* WPt2Co (Cmmm): HSE06 volume 14.7 Å³/atom
* SnPtS2Se2 (C2/m), -0.8% uniaxial strain along [001]: HSE06+D3(BJ) volume 21.6 Å³/atom
* La2Pt4ZnAg3 (C222), -2% (100) biaxial strain: GGA-PBEsol volume 19.5 Å³/atom
* TiZn5 (P2/m): HISS volume 14.8 Å³/atom
* RbScO2 (P63/mmc): HSE06 volume 14.6 Å³/atom; vs expt.: volume 14.63 Å³/atom (diffraction)
* In2Al2P3As (P-4m2): HSE12s volume 23.5 Å³/atom
* TiAsPS6 (R3): r2SCAN+D3(BJ) volume 22.7 Å³/atom
* Sr2Au2CoO2S2 (I4/mmm): HISS (remark: doubtful) volume 17.1 Å³/atom
* CaTiF6 (Fm-3m): LDA volume 16.7 Å³/atom; vs expt.: CaTiF6 (R-3m): volume 16.99 Å³/atom (diffraction)
* TiNb5N6 (P-62m): HSEsol volume 10.1 Å³/atom
* CrIr5 (Cmmm): MACE-MPA-0 (machine-learned potential) volume 14.2 Å³/atom
* KCaI2Br (P1): r2SCAN+rVV10 volume 40.9 Å³/atom
* Li2Al (C2/m): r²SCAN volume 17.0 Å³/atom
* MgZr2Au3 (P4/mmm): r2SCAN+rVV10 volume 18.6 Å³/atom
* Sr2Se3 (I41md): GGA-PBEsol volume 27.0 Å³/atom
* RbAgZnS2 (C2/c): PET-OMat-S+D3(BJ) (machine-learned potential) volume 23.5 Å³/atom
* ZrNb3C3 (R3m), under 1.5 GPa: HSE03 volume 12.7 Å³/atom
* Ruddlesden-Popper Sr2TiO4 (I4/mmm), +1.5% (110) biaxial strain: PET-OMAD-S (machine-learned potential) volume 13.6 Å³/atom; vs expt.: unstrained Sr2TiO4 (I4/mmm): volume 13.58 Å³/atom (diffraction)
* hexagonal ZnTe (P63mc), +1.5% [11-20] uniaxial strain: r²SCAN volume 28.8 Å³/atom; vs expt.: unstrained ZnTe (P63mc): volume 27.59 Å³/atom (diffraction)
* Al2BP2As (I-4m2), -0.8% (001) biaxial strain: GGA-PBEsol volume 17.7 Å³/atom
* FeCoSn4 (I422): HSE06 (remark: doubtful) volume 19.9 Å³/atom
* HfTiTe4 (P2/m), under 4.5 GPa: r2SCAN+rVV10 volume 26.0 Å³/atom
* Zr3SiSe (Cmcm): GGA-PBEsol volume 20.1 Å³/atom
* MgIr2In (P4/mmm): r²SCAN volume 15.8 Å³/atom